Calculated properties

When the (01-11) surface of Mg4Zn7Al10 (space group P-3) is calculated with r2SCAN meta-GGA, the work function Φ is 4.1 eV.
We ran r2SCAN meta-GGA on the Cu3 Rh4 V1(2 0 1) surface (space group C2/m, monoclinic) and found that its work function Φ is 4.6 eV.
We ran r2SCAN+U on nickel orthogermanate (Ni2GeO4) (space group Pnma, orthorhombic) and found that its volumetric mass density is 5.65 g/cm^3 and its decomposition energy (negative if stable) is 48 meV/atom.
We ran r2SCAN meta-GGA on Mo1 Si4 Ti4 (space group P4_12_12, tetragonal) and found that its magnetic moment is 0.0 μB per atom.
We ran r2SCAN+rVV10 on SbIF2 (space group Pmn21) and found that its E_f is -1.7 eV atom⁻¹.
We ran r2SCAN meta-GGA on Cs1 N8 Sb8 Zr12 (space group R-3m, rhombohedral) and found that its E_f is -1.3 eV atom⁻¹.
When Li1 Ni1 Tb4 (space group Cmc2_1, orthorhombic) is calculated with r2SCAN meta-GGA, the atomic volume is 26 Å³ per atom.
We ran r2SCAN+rVV10 on the (010) surface of AgHgTeI (space group Pmma) and found that its surface energy γ is 0.3 J/m2.
When Ga10 Se13 (space group R3, rhombohedral) is calculated with r2SCAN+rVV10, the atomic volume is 27 Å³ per atom.
We ran r2SCAN meta-GGA on B2 C4 Ta5 (space group P-6m2, hexagonal) and found that its elastic shear modulus is 218 GPa and its tensile modulus is 537 GPa.
When the (001) surface of NaLiSnTe2 (space group Pnma) is calculated with r2SCAN+rVV10, the surface energy γ is 0.3 J/m2.
When C41 Si39 (space group C2, monoclinic) is calculated with r2SCAN meta-GGA, the r2SCAN-calculated ε_inf is 6.57.
We ran HSE06 hybrid DFT on Mo1 O6 Sc2 (space group P4_2/mnm, tetragonal) and found that its calculated smallest direct gap is 3.08 eV and its calculated SOC-corrected band gap is 3.06 eV.
When Ca1 N2 Sn1 (space group R-3m, rhombohedral) is calculated with HSE06 hybrid DFT, the calculated smallest direct gap is 2.90 eV. As measured, Ca1 N2 Sn1 (R-3m) has a band gap of 2.3 eV (UV-vis diffuse reflectance).
When Ca7Ta16TeO48 (space group Cm) is calculated with r2SCANh, the atomic volume is 13 Å³ per atom.
When the (0001) face of caesium graphite (CsC8) (space group P6/mmm, hexagonal) is calculated with r2SCAN meta-GGA, the surface energy γ is 0.2 J/m2.
When Ca3 Cd1 Mg1 O5 (space group I4mm, tetragonal) is calculated with r2SCAN meta-GGA, the magnetic moment is 0.0 μB per atom.
We ran r2SCAN meta-GGA on the (110) surface of Si3O6S (space group P1) and found that its surface energy γ is 1.8 J/m2.
We ran the study of adsorption in HSE06 (starting from r2SCAN's structures) on the rocksalt scandium monophosphide(1 0 0) surface and found that its H adsorption energy (HSE06) is 0.73 eV, its CO adsorption energy (HSE06) is -0.49 eV and its HSE06 adsorption energy difference E_ads(H) − E_ads(CO) is 1.22 eV.
We ran HSE06 hybrid DFT on Ac1 In1 O3 (space group P6_3cm, hexagonal) and found that its calculated band-gap energy is 3.4 eV.
When the Cs2 F4 Ga1 H2 N1(1 1 0) surface (space group P2_1, monoclinic) is calculated with r2SCAN meta-GGA, the surface energy γ is 0.2 J/m2.
We ran HSE06 hybrid DFT on O5 Si1 Zn2 (space group Imm2, orthorhombic) and found that its calculated smallest direct gap is 4.45 eV.
We ran r2SCAN+rVV10 on GdIn13Se21 (space group P3) and found that its elastic shear modulus is 15 GPa and its tensile modulus is 39 GPa.
When Ir1 O12 Y7 (space group R-3, rhombohedral) is calculated with HSE06 hybrid DFT, the magnetic moment is 0.0 μB per atom.
We ran r2SCAN+U on the (110) surface of CuGaAlO4 (space group P4122) and found that its surface energy γ is 1.3 J/m2.
We ran r2SCAN meta-GGA on C2 N5 Ti8 (space group P4_12_12, tetragonal) and found that its bulk modulus K is 248 GPa.
We ran HSE06 hybrid DFT on Bi1 Nb1 O5 (space group P2_1/c, monoclinic) and found that its calculated band-gap energy is 0.7 eV.
We ran r2SCAN+rVV10 on CsK3Mg4F12 (space group Cmcm) and found that its volumetric mass density is 3.60 g/cm^3, its decomposition energy (negative if stable) is 17 meV/atom and its cohesive energy of the solid is 4.66 eV atom⁻¹.
When the Cr2 La3 O12 Ru2 Sr1(0 0 1) surface (space group Pmc2_1, orthorhombic) is calculated with r2SCAN meta-GGA, the surface energy γ is 1.4 J/m2.
We ran r2SCAN meta-GGA on the Sc2 Si3(1 3 1) surface (space group Cmcm, orthorhombic) and found that its surface energy γ is 0.9 J/m2.
When thallium(I) metaborate (TlBO2) (space group P4_1, tetragonal) is calculated with r2SCAN+rVV10, the volumetric mass density is 6.68 g/cm^3, the decomposition energy (negative if stable) is -5 meV/atom and the cohesive energy of the solid is 5.57 eV atom⁻¹.
When Ba1 Br2 Cd1 F4 Tl2 (space group P4/nmm, tetragonal) is calculated with r2SCAN+rVV10, the calculated band-gap energy is 2.9 eV.